perovskite O3TiY by B3LYP → unit-cell edge length a 5.727 angstrom, b lattice parameter 7.693 angstrom, lattice parameter c 5.371 angstrom [measured: a = 5.692, b = 7.623, c = 5.343 Å (290 K, X-ray diffraction, on the paper's own axes)]
cubic BaZrO3 (Pm-3m) by vdW-DF3-opt2 → E_form -3.55 eV/atom [measured: formation enthalpy -1780 kJ/mol (298 K, Barin's thermochemical tables)]
barium disilicate (Pnma, orthorhombic) by HSE06+D3 → E_form -3.12 eV/atom [measured: formation enthalpy -585.5 kcal/mol (298 K)]
hcp zirconium by GGA-PBEsol → isotropic modulus of rigidity 32.7 GPa, tensile modulus (isotropic) 88.4 GPa, isotropic Poisson ratio ν 0.352, C11 151 GPa, C12 67.6 GPa, C13 72.8 GPa [measured: shear modulus 32.8 GPa, Young's modulus 94.5 GPa (hcp, average), Poisson's ratio 0.323 (298 K, ultrasonic sound velocities), C11 143.4 GPa (single crystal, ultrasonic), C12 73.04 GPa (hcp, single crystal, 298 K), C13 65 GPa (hexagonal, single crystal, 298 K)]